crystal	space group	case	functional	result	experiment
CaZn2P2O8	P-1	at 600 K	DFT (r2SCAN)	phononic part of the thermal conductivity 1.3 W m-1 K-1; monoisotopic lattice thermal conductivity 1.3 W m-1 K-1; lattice thermal conductivity κ_L for 100 nm grains 1.2 W m-1 K-1; thermal diffusivity of the lattice 0.46 mm²/s; volumetric heat capacity at constant volume 2.87 MJ/(m³ K); heat-capacity-weighted anharmonic phonon linewidth as a percentage of frequency 8.0	-
MgZn2As2	P-3m1	at 300 K	DFT (r2SCAN)	lattice thermal conductivity along the a axis 2.7 W m-1 K-1; κ_L along b 2.7 W m-1 K-1; κ_L along c 1.8 W m-1 K-1	-
KMgIrCl6	P-31c	at 300 K	r2SCAN+rVV10	lattice thermal conductivity along the a axis 1.5 W m-1 K-1; κ_L along b 1.5 W m-1 K-1; κ_L along c 0.57 W m-1 K-1	-
CdAg2GeTe4	I-4	at 300 K	r2SCAN+rVV10	lattice thermal conductivity along the a axis 0.85 W m-1 K-1; κ_L along b 0.85 W m-1 K-1; κ_L along c 0.81 W m-1 K-1	-
BaB2Se4	Cc	at 600 K	r2SCAN+rVV10	phononic part of the thermal conductivity 0.52 W m-1 K-1; monoisotopic lattice thermal conductivity 0.54 W m-1 K-1; lattice thermal conductivity κ_L for 100 nm grains 0.48 W m-1 K-1; thermal diffusivity of the lattice 0.32 mm²/s; volumetric heat capacity at constant volume 1.62 MJ/(m³ K); heat-capacity-weighted anharmonic phonon linewidth as a percentage of frequency 6.4	-
Sc2CuAgO4	P-6m2	at 300 K	DFT (r2SCAN)	phononic part of the thermal conductivity 21 W m-1 K-1; monoisotopic lattice thermal conductivity 21 W m-1 K-1; lattice thermal conductivity κ_L for 100 nm grains 12 W m-1 K-1; thermal diffusivity of the lattice 8.4 mm²/s; volumetric heat capacity at constant volume 2.48 MJ/(m³ K); heat-capacity-weighted anharmonic phonon linewidth as a percentage of frequency 2.3	-
stibnite Sb2S3	Pnma	at 300 K	r2SCAN+rVV10	phononic part of the thermal conductivity 1.5 W m-1 K-1; monoisotopic lattice thermal conductivity 1.5 W m-1 K-1; lattice thermal conductivity κ_L for 100 nm grains 1.2 W m-1 K-1; thermal diffusivity of the lattice 0.93 mm²/s; volumetric heat capacity at constant volume 1.56 MJ/(m³ K); heat-capacity-weighted anharmonic phonon linewidth as a percentage of frequency 5.9	thermal conductivity = 1.3 W/(m K) (300 K)
Sn2Zn2As3N	C2	at 300 K	DFT (r2SCAN)	phononic part of the thermal conductivity 9.7 W m-1 K-1; monoisotopic lattice thermal conductivity 9.9 W m-1 K-1; lattice thermal conductivity κ_L for 100 nm grains 4.5 W m-1 K-1; thermal diffusivity of the lattice 5.6 mm²/s; volumetric heat capacity at constant volume 1.74 MJ/(m³ K); heat-capacity-weighted anharmonic phonon linewidth as a percentage of frequency 0.80	-
VBaSi2O7	Cmcm	at 600 K	r2SCAN+U	phononic part of the thermal conductivity 3.4 W m-1 K-1; monoisotopic lattice thermal conductivity 3.4 W m-1 K-1; lattice thermal conductivity κ_L for 100 nm grains 2.8 W m-1 K-1; thermal diffusivity of the lattice 1.2 mm²/s; volumetric heat capacity at constant volume 2.74 MJ/(m³ K); heat-capacity-weighted anharmonic phonon linewidth as a percentage of frequency 3.6	-
V2CoMg2O8	Cmce	at 300 K	r2SCAN+U	phononic part of the thermal conductivity 7.9 W m-1 K-1; monoisotopic lattice thermal conductivity 8.0 W m-1 K-1; lattice thermal conductivity κ_L for 100 nm grains 5.1 W m-1 K-1; thermal diffusivity of the lattice 2.9 mm²/s; volumetric heat capacity at constant volume 2.73 MJ/(m³ K); heat-capacity-weighted anharmonic phonon linewidth as a percentage of frequency 1.6	-
ordered Mg0.5Zn0.5O	R-3m	at 300 K	DFT (r2SCAN)	lattice thermal conductivity along the a axis 12 W m-1 K-1; κ_L along b 12 W m-1 K-1; κ_L along c 9.7 W m-1 K-1	-
Ag2MgSiS4	I-4	at 300 K	DFT (r2SCAN)	lattice thermal conductivity along the a axis 0.73 W m-1 K-1; κ_L along b 0.73 W m-1 K-1; κ_L along c 0.64 W m-1 K-1	-